Computed values

At the DFT (PBE) level, S1 Se2 Te1 Zn4 [I-42m] shows a volume of 24.0 Å³/atom.
At the DFT (PBE) level, Ge1 Pd2 Si1 [Pmc2_1] shows a volume of 15.8 Å³/atom.
According to r2SCAN+D3(BJ), As1 I2 S2 Sb1 [P2_1/m] (4/4 SL) has a volume of 28.9 Å³/atom.
According to DFT (PBEsol), B1 In1 N1 Sb1 [R3m] has a volume of 17.1 Å³/atom.
At the PET-OMat-S (machine-learned potential) level, GdC (gadolinium carbide) [Fm-3m] shows a volume of 16.9 Å³/atom.
According to PET-OMAD-S (machine-learned potential), Sc2AlBP4 [Pm] has a volume of 18.9 Å³/atom.
According to DFT (PBE), the Ti-Fe-Sn compound TiFeSn [F-43m] has a volume of 18.3 Å³/atom. As measured, it has a volume of 21.14 Å³/atom (diffraction).
At the PET-MAD-S 1.6 (machine-learned potential) level, A15 Nb3Ir shows a volume of 17.1 Å³/atom. Experiment gives it a volume of 16.92 Å³/atom (diffraction).
At the MACE-MPA-0 (machine-learned potential) level, Mn3Fe3Sn2 [P-6m2] shows a volume of 14.4 Å³/atom.
At the DFT (PBEsol) level, HfZrSn2O8 (hafnium zirconium tin oxide) [P2_1] (2/2 SL) shows a volume of 12.4 Å³/atom.
According to PBE+rVV10L, Li4TiS4 (lithium titanium sulfide) [I-42m] has a volume of 20.2 Å³/atom.
At the EAM (force field) level, AgPb [P4/mmm] (3 + 3 superlattice) shows a volume of 23.7 Å³/atom.
At the DFT (PBEsol) level, Li2TaNbO6 (lithium tantalum niobium oxide) [R3] (2/2 SL) shows a volume of 10.5 Å³/atom.
At the DFT (PBE) level, Cd3 S2 Se2 Zn1 [Pm] shows a volume of 26.3 Å³/atom.
At the PET-OMAD-S (machine-learned potential) level, Cs2CdPbBr6 [P4/mmm] (2 + 2 superlattice) shows a volume of 36.9 Å³/atom.
At the DFT-LDA level, HfCo2Ge [P4/mmm] shows a volume of 13.1 Å³/atom.